Simulation summary

At the rev-vdW-DF2 level, silver tetrafluoroaurate [P4/mbm, No. 127] shows a formation energy of -1.14 eV atom⁻¹.
According to r²SCAN, Sr2MnReO6 [I4/mmm] has a formation energy ΔEcp relative to the most competing phases of 10 meV atom⁻¹ and an electronic DOS g(EF) of 0.34 per eV per atom.
According to r²SCAN, Mg3Ru5PdSn3 [I-4m2] has a net spin moment of 0.00 μB/atom.
At the HSE06 level, cubic double perovskite InCs2SbBr6 shows a theoretical Eg^dir of 0.45 eV.
At the r2SCAN+rVV10 level, VRh2RbTe6 [P-31m, No. 162] (remark: the magnetic order is undecided) shows a net spin moment of 0.17 μB/atom.
According to r2SCAN+rVV10, TbNaS2 [R-3m, No. 166] has a volume per atom of 22.4 Å³/atom.
According to r²SCAN, Pt2SeS [P-4m2, No. 115] has a formation energy of -0.45 eV atom⁻¹.
At the HSEsol level, Au3RbSe2 [P-3m1, No. 164] shows a net spin moment of 0.00 μB/atom.
According to GGA-PBE, Sc4Hf3O12 [R3] has a mass density of 6.73 g/cm3, a formation energy ΔEcp relative to the most competing phases of 23 meV atom⁻¹ and an atomization energy per atom of 7.34 eV atom⁻¹.
According to r²SCAN, ZnBaAs2 [Imm2, No. 44] has a net spin moment of 0.00 μB/atom.
At the r²SCAN level, LiGd2MoO6 [C2/m] shows a volume per atom of 12.7 Å³/atom.
According to r2SCAN+D4, trigonal iridium ditelluride has a formation energy of -0.31 eV atom⁻¹.
At the r2SCAN+rVV10 level, copper(II) chloride [C2/c, No. 15] shows a mass density of 3.54 g/cm3, a formation energy ΔEcp relative to the most competing phases of 29 meV atom⁻¹ and an atomization energy per atom of 3.02 eV atom⁻¹. Experiment gives CuCl2 (C2/m) a density of 3.386 g/cm³ (anhydrous) and a cohesive energy of 192.4 kcal/mol (298 K).
According to r²SCAN, Na2MnSO4F2 [C2/m, No. 12] has a mass density of 3.07 g/cm3, a formation energy ΔEcp relative to the most competing phases of 33 meV atom⁻¹ and an atomization energy per atom of 4.36 eV atom⁻¹.
At the GGA-PBE level, SnPtMgEu [F-43m, No. 216] shows a net spin moment of 0.00 μB/atom.
According to GGA-PBE, Rb2NaInSb2 [Ibam] has a formation energy of -0.47 eV atom⁻¹.
At the r²SCAN level, GaHfSi [Cmcm, No. 63] shows a formation energy of -0.53 eV atom⁻¹.
According to GGA-PBE, GaPd3 [Pnma, No. 62] (nonmagnetic calculation) has a mass density of 10.62 g/cm3, an atomization energy per atom of 3.92 eV atom⁻¹ and an electronic DOS g(EF) of 0.53 per eV per atom.
According to r2SCAN+rVV10, Au2TlRbBr6 [P21/m, No. 11] has a net spin moment of 0.00 μB/atom.
According to HSE06, neodymium cuprate [Cmce, No. 64] (remark: 4f levels left out) has a theoretical Eg of 3.30 eV.
At the HSEsol level, ZrICl [Pnma, No. 62] shows a formation energy of -1.46 eV atom⁻¹.
According to r²SCAN, AgNaO [P42/ncm, No. 138] has a volume per atom of 15.1 Å³/atom. When AgNaO (I-4m2) is measured, the volume is 17.37 Å³/atom (diffraction).
At the GGA-PBE level, Al3BeB5 [P-62m, No. 189] shows a net spin moment of 0.00 μB/atom.
At the GGA-PBE level, KI [P63/mmc] shows a theoretical Eg^dir of 3.75 eV. As measured, KI (rock salt, Fm-3m) has a band gap of 6.34 eV (mostly low-temperature values).
According to r²SCAN, Cd3LiCsO4 [C2/m, No. 12] has a formation energy of -1.34 eV atom⁻¹.
According to r²SCAN, AlZn3Mn4 [Im-3m, No. 229] has a theoretical Eg of 0.00 eV.
According to r2SCAN+rVV10, ScMnSb2O6 [P-1, No. 2] has a formation energy of -2.18 eV atom⁻¹.
According to r²SCAN, Ta4N5 [I4/m, No. 87] has a volume per atom of 11.2 Å³/atom.
At the DD-r2SCANH with spin-orbit coupling level, Li4ZrTiO6 [C2] shows an Eg^dir − Eg (DD-r2SCANH) of 0.07 eV.
According to r2SCAN+rVV10, BaMn2Sb2 [I4/mmm] has a mass density of 5.91 g/cm3, a formation energy ΔEcp relative to the most competing phases of -83 meV atom⁻¹ and an atomization energy per atom of 3.69 eV atom⁻¹.
According to r2SCANh, SnInZnN3 [Cm, No. 8] has a formation energy of -0.06 eV atom⁻¹.
According to r2SCAN+U, VNaSi2O6 [Pbcn, No. 60] has a largest atom-resolved magnetic moment of 1.52 μ_B, a magnetisation μ0M of 0.00 T and an E(lowest non-FM order) − E(FM) of -8 meV per magnetic atom.